We ran GGA-PBE on TaVCSi (R3m) (+2.25% equibiaxial strain in (0001)) and found that its lattice constant a is 3.109 Å, its lattice constant c is 19.00 Å, its density is 8.521 g/cm³, its mean distance to the nearest neighbour is 2.240 Å, its shortest distance from Si to its first shell of neighbours is 2.664 Å and its longest distance from Si to its first shell of neighbours is 3.109 Å.

We ran GGA-PBE on ordered Ge<sub>0.25</sub>Si<sub>0.75</sub>O<sub>2</sub> (C2/m) (+2.25% equibiaxial strain in (010)) and found that its lattice constant a is 8.773 Å, its lattice constant b is 5.435 Å, its lattice constant c is 4.397 Å, its density is 4.513 g/cm³, its mean distance to the nearest neighbour is 1.782 Å and its shortest distance from Ge to its first shell of neighbours is 1.868 Å.

When CdZnPt<sub>2</sub>F<sub>12</sub> (P-1) is calculated with GGA-PBE, the lattice constant a is 5.194 Å, the lattice constant b is 5.582 Å, the lattice constant c is 9.165 Å, the density is 5.881 g/cm³ and the mean distance to the nearest neighbour is 1.985 Å.

We ran GGA-PBEsol on hcp elemental cadmium (under 6 GPa) and found that its lattice constant a is 2.913 Å, its lattice constant c is 5.248 Å, its density is 9.679 g/cm³, its mean distance to the nearest neighbour is 2.913 Å, its shortest distance from Cd to its first shell of neighbours is 2.913 Å and its longest distance from Cd to its first shell of neighbours is 3.117 Å. Measurements on Cd (hcp, P63/mmc) at ambient pressure find a density of 8650 kg/m³, or 8.65 g/cm³ (293 K). Measurements on Cd (hexagonal close-packed, P63/mmc) at ambient pressure find a = 2.979, c = 5.617 Å.

When HfPt<sub>3</sub>Si<sub>4</sub> (Pm) (+2.4% [100] uniaxial strain) is calculated with r²SCAN, the lattice constant a is 5.800 Å, the lattice constant b is 3.609 Å, the lattice constant c is 6.170 Å, the density is 11.27 g/cm³, the mean distance to the nearest neighbour is 2.470 Å and the shortest distance from Si to its first shell of neighbours is 2.415 Å.

When ordered W<sub>0.25</sub>Mo<sub>0.75</sub>N (P2/m) (+1% [010] uniaxial strain) is calculated with GGA-PBE, the lattice constant a is 4.933 Å, the lattice constant b is 2.886 Å, the lattice constant c is 5.702 Å, the density is 10.79 g/cm³, the mean distance to the nearest neighbour is 2.177 Å and the shortest distance from W to its first shell of neighbours is 2.171 Å.

When Sm<sub>3</sub>Co<sub>6</sub>Sn<sub>5</sub> (Immm) is calculated with GGA-PBE, the lattice constant a is 4.318 Å, the lattice constant b is 9.844 Å and the lattice constant c is 12.49 Å.

When ScNbSi<sub>2</sub> (Pmn2<sub>1</sub>) (+1.2% equibiaxial strain in (010)) is calculated with GGA-PBEsol, the lattice constant a is 3.703 Å, the lattice constant b is 6.809 Å, the lattice constant c is 5.190 Å, the density is 4.925 g/cm³, the mean distance to the nearest neighbour is 2.534 Å and the shortest distance from Si to its first shell of neighbours is 2.427 Å.

When ordered CoGe<sub>0.5</sub>Si<sub>0.5</sub> (P2<sub>1</sub>) (+1.2% [001] uniaxial strain) is calculated with GGA-PBEsol, the lattice constant a is 4.464 Å, the lattice constant b is 4.459 Å, the lattice constant c is 9.066 Å, the density is 8.045 g/cm³, the mean distance to the nearest neighbour is 2.320 Å and the shortest distance from Si to its first shell of neighbours is 2.300 Å.

When RbCuO (I4/mmm) is calculated with r²SCAN, the lattice constant a is 9.496 Å, the lattice constant c is 5.823 Å, the density is 4.175 g/cm³ and the mean distance to the nearest neighbour is 2.168 Å. As measured, it has a = 9.541, c = 5.812 Å (diffraction).

When CoNiGeSi (Pmmm) (under 12 GPa) is calculated with GGA-PBEsol, the lattice constant a is 2.770 Å, the lattice constant b is 3.960 Å, the lattice constant c is 3.964 Å, the density is 8.338 g/cm³, the mean distance to the nearest neighbour is 2.416 Å and the shortest distance from Ge to its first shell of neighbours is 2.416 Å.

We ran rev-vdW-DF2 on BN (Fmm2) (-1% uniaxial strain along [010]) and found that its lattice constant a is 2.514 Å, its lattice constant b is 6.531 Å, its lattice constant c is 4.347 Å, its density is 2.309 g/cm³, its mean distance to the nearest neighbour is 1.450 Å and its shortest distance from N to its first shell of neighbours is 1.450 Å. As measured, unstrained BN (cubic (borazon), F-43m) has a density of 3.45 g/cm³ (single crystal).

We ran GGA-PBEsol on CuAlCl<sub>4</sub> (cuprous tetrachloroaluminate) (Cmmm) (under 6 GPa) (remark: doubtful) and found that its lattice constant a is 7.645 Å.

We ran GGA-PBEsol on Ta<sub>4</sub>Co<sub>7</sub>Cu (C2/m) and found that its lattice constant a is 8.105 Å, its lattice constant b is 4.731 Å, its lattice constant c is 8.184 Å, its density is 13.49 g/cm³, its mean distance to the nearest neighbour is 2.467 Å and its β of the conventional cell is 109.7 °.

We ran GGA-PBEsol on vacancy-ordered double perovskite cesium hexachlorotellurate(IV) and found that its lattice constant a is 10.44 Å, its density is 3.538 g/cm³, its mean distance to the nearest neighbour is 2.800 Å, its shortest distance from Cl to its first shell of neighbours is 2.546 Å and its longest distance from Cl to its first shell of neighbours is 2.546 Å. Measurements on it find a = 10.47 Å (K2PtCl6 type (J1_1)) and a density of 3.51 g/cm³ (cubic).

We ran r²SCAN on MoW<sub>2</sub>N<sub>3</sub> (I4/mmm) (under 4 GPa) and found that its lattice constant a is 2.889 Å, its lattice constant c is 14.62 Å, its density is 13.77 g/cm³, its mean distance to the nearest neighbour is 2.116 Å, its shortest distance from W to its first shell of neighbours is 2.152 Å and its longest distance from W to its first shell of neighbours is 2.228 Å.

When YSc<sub>4</sub>N<sub>5</sub> (Immm) (+0.8% equibiaxial strain in (001)) is calculated with r²SCAN, the lattice constant a is 3.267 Å, the lattice constant b is 4.644 Å, the lattice constant c is 16.19 Å, the density is 4.580 g/cm³, the mean distance to the nearest neighbour is 2.265 Å and the shortest distance from Sc to its first shell of neighbours is 2.244 Å.

We ran PBE+D3(BJ) on WSSe (P3m1) (+1.5% [11-20] uniaxial strain) and found that its lattice constant a is 3.220 Å, its lattice constant c is 24.87 Å, its density is 8.691 g/cm³, its mean distance to the nearest neighbour is 2.458 Å, its shortest distance from W to its first shell of neighbours is 2.409 Å and its longest distance from W to its first shell of neighbours is 2.539 Å.

When a sheet of InBr3 is calculated with r²SCAN, the lattice constant a is 6.812 Å, the mean distance to the nearest neighbour is 2.699 Å and the height between the outermost atoms is 3.109 Å.

When NdOCl (neodymium oxide chloride) (Cmme) is calculated with GGA-PBEsol, the lattice constant a is 5.576 Å, the lattice constant b is 5.605 Å, the lattice constant c is 6.756 Å, the density is 6.155 g/cm³ and the mean distance to the nearest neighbour is 2.562 Å.

When Gd<sub>3</sub>FeTl<sub>10</sub> (Pmmm) is calculated with PBE+U, the lattice constant a is 3.436 Å, the lattice constant b is 5.508 Å and the lattice constant c is 20.60 Å.

We ran rev-vdW-DF2 on AlB<sub>5</sub>N<sub>3</sub>P<sub>3</sub> (P-6m2) and found that its lattice constant a is 3.013 Å, its lattice constant c is 19.69 Å, its density is 2.317 g/cm³ and its mean distance to the nearest neighbour is 1.743 Å.

We ran GGA-PBEsol on Heusler Ni<sub>2</sub>MnSn and found that its lattice constant a is 5.963 Å, its density is 9.119 g/cm³, its mean distance to the nearest neighbour is 2.582 Å, its shortest distance from Mn to its first shell of neighbours is 2.582 Å and its longest distance from Mn to its first shell of neighbours is 2.582 Å. Experimentally, Ni2MnSn (Fm-3m) has a = 6.046 Å (L2_1 Heusler austenite).

When ScZnAlC<sub>2</sub> (P-4m2) (under 8 GPa) is calculated with GGA-PBEsol, the lattice constant a is 3.589 Å, the lattice constant c is 4.841 Å, the density is 4.295 g/cm³, the mean distance to the nearest neighbour is 2.164 Å, the shortest distance from Al to its first shell of neighbours is 2.162 Å and the longest distance from Al to its first shell of neighbours is 2.421 Å.

We ran GGA-PBE on Mo6Co6B (Fd-3m) and found that its lattice constant a is 10.89 Å.

When BiAlPAs (Pmm2) (under 2 GPa) is calculated with GGA-PBEsol, the lattice constant a is 3.986 Å, the lattice constant b is 4.215 Å, the lattice constant c is 6.244 Å, the density is 5.411 g/cm³, the mean distance to the nearest neighbour is 2.471 Å and the shortest distance from P to its first shell of neighbours is 2.345 Å.

When a nanosheet of In<sub>6</sub>Se<sub>5</sub>S is calculated with GGA-PBEsol, the lattice constant a is 6.876 Å, the mean distance to the nearest neighbour is 2.602 Å, the height between the outermost atoms is 5.375 Å, the shortest distance from S to its first shell of neighbours is 2.529 Å and the longest distance from S to its first shell of neighbours is 2.529 Å.

When BaCaNI (Pmm2) (under 2 GPa) is calculated with GGA-PBEsol, the lattice constant a is 3.864 Å, the lattice constant b is 4.083 Å, the lattice constant c is 7.758 Å, the density is 4.319 g/cm³, the mean distance to the nearest neighbour is 2.533 Å and the shortest distance from N to its first shell of neighbours is 2.276 Å.

When BiTaF<sub>8</sub> (Cmmm) (under 1.5 GPa) is calculated with PBE+D3(BJ), the lattice constant a is 5.131 Å, the lattice constant b is 7.166 Å, the lattice constant c is 7.346 Å, the density is 6.663 g/cm³ and the mean distance to the nearest neighbour is 2.015 Å.

We ran r²SCAN on Ta<sub>3</sub>VSe<sub>10</sub> (Amm2) and found that its lattice constant a is 8.679 Å, its lattice constant b is 8.725 Å, its lattice constant c is 11.86 Å, its density is 5.117 g/cm³, its mean distance to the nearest neighbour is 2.361 Å and its shortest distance from Se to its first shell of neighbours is 2.270 Å.

When ordered ZnS<sub>0.5</sub>Te<sub>0.5</sub> (P3m1) (-1.5% [1-100] uniaxial strain) is calculated with GGA-PBEsol, the lattice constant a is 4.001 Å, the lattice constant c is 19.91 Å, the density is 5.186 g/cm³, the mean distance to the nearest neighbour is 2.405 Å, the shortest distance from S to its first shell of neighbours is 2.301 Å and the longest distance from S to its first shell of neighbours is 2.419 Å.

We ran DFT-LDA on ordered Cd<sub>0.5</sub>Hg<sub>0.5</sub>Se (P-4m2) (under 1 GPa) and found that its lattice constant a is 4.255 Å, its lattice constant c is 5.995 Å, its density is 7.204 g/cm³, its mean distance to the nearest neighbour is 2.597 Å, its shortest distance from Cd to its first shell of neighbours is 2.592 Å and its longest distance from Cd to its first shell of neighbours is 2.592 Å.